Simulation summary

[MACE-MPA-0 (machine-learned potential)] Hg3Ga3Sb2AsTe3 (space group Cm): bulk modulus = 40 GPa
[OFR2] BaPtGe3 (space group Fmm2): volume = 21.2 Å³ per atom; vs lab value: BaPtGe3 (I4mm): volume = 21.31 Å³/atom (293 K, diffraction)
[SevenNet-0 (machine-learned potential)] CrB-type NbB (space group Cmcm), -0.8% biaxial strain in the (001) plane: volume = 11.5 Å³ per atom; vs lab value: unstrained NbB (Cmcm): volume = 11.39 Å³/atom (diffraction)
[r2SCAN] Be2Sn2P3As (space group C2): lattice constant a = 12.24 Å, lattice constant b = 5.458 Å, lattice constant c = 5.459 Å, density = 4.299 g/cm³, mean distance to the nearest neighbour = 2.286 Å, β of the conventional cell = 116.3 °
[LDA] Sn2C (space group I-4m2): density of states within about 0.2 eV of the Fermi level = 0.368 states/eV per atom
[SOGGA11] CaZnPH (space group R-3m): formation energy = -0.68 eV per atom
[PBEsol] Au5Sn (space group R32): density of states within about 0.2 eV of the Fermi level = 0.272 states/eV per atom
[LDA] TiCuAl6 (space group Fm-3m): volume = 14.7 Å³ per atom
[HISS] AuSn2 (space group R-3m) (remark: doubtful): calculated band gap = 0.00 eV; vs lab value: AuSn2 (Pbca): band gap = 0 eV (a metal, no gap)
[PBEsol] TaMnIrNi (space group Pmmm): lowest optical phonon at the zone centre (negative if imaginary) = 136.2 cm⁻¹
[HSE06] MoZn2Al (space group P4/mmm), +4.5% shear strain between [100] and [001]: density of states within about 0.2 eV of the Fermi level = 0.413 states/eV per atom, mean Fermi velocity = 4.896 10⁵ m/s, energy relative to the unstrained cell = 9.596 meV/atom, shear stress = 4.820 GPa
[AM05] Ni5GaAs (space group P4/mmm): density of states within about 0.2 eV of the Fermi level = 0.229 states/eV per atom
[optB88-vdW] CdSn4Se5 (space group I4/m) (remark: doubtful: it includes the strain energy of another functional's geometry): formation energy = -0.47 eV per atom
[HSE06] BeSiBi2 (space group I-42d): electron effective mass = 0.15 electron masses
[vdW-DF-C09] IrSF (space group P3m1), at 4 GPa: lowest optical phonon at the zone centre (negative if imaginary) = 266.2 cm⁻¹
[HSE06] Ga6P2As3Sb (space group P-4m2), +3% biaxial strain in the (001) plane: lowest optical phonon at the zone centre (negative if imaginary) = 53.56 cm⁻¹
[r2SCAN] zinc-blende AlP (space group F-43m), +3.6% uniaxial strain along [111], other dimensions held: static dielectric constant = 9.7; vs lab value: unstrained AlP (F-43m): static permittivity = 9.8 (compilation)
[vdW-DF-cx] Ru2GaAl (space group P4/mmm): lowest optical phonon at the zone centre (negative if imaginary) = 145.5 cm⁻¹
[PET-MAD-S 1.6+D3(BJ) (machine-learned potential)] Ba2MgF6 (space group I4/mmm), -0.75% biaxial strain in the (001) plane: volume = 14.4 Å³ per atom
[SevenNet-0 (machine-learned potential)] ZrIrCu (space group Cmcm), at 20 GPa: volume = 15.0 Å³ per atom
[r²SCAN+rVV10] HfIrCu (space group Cmcm), -1.5% biaxial strain in the (010) plane: volume = 15.7 Å³ per atom
[PBEsol] CuAgSi2N2O2 (space group Pm) (remark: without LO-TO splitting): highest zone-center phonon = 1133 cm⁻¹
[PBEsol] Si2GeSn (space group Fmm2): calculated band gap = 0.00 eV
[MACE-MPA-0 (machine-learned potential)] Li3Mg2BiO6 (space group C2/m): volume = 10.5 Å³ per atom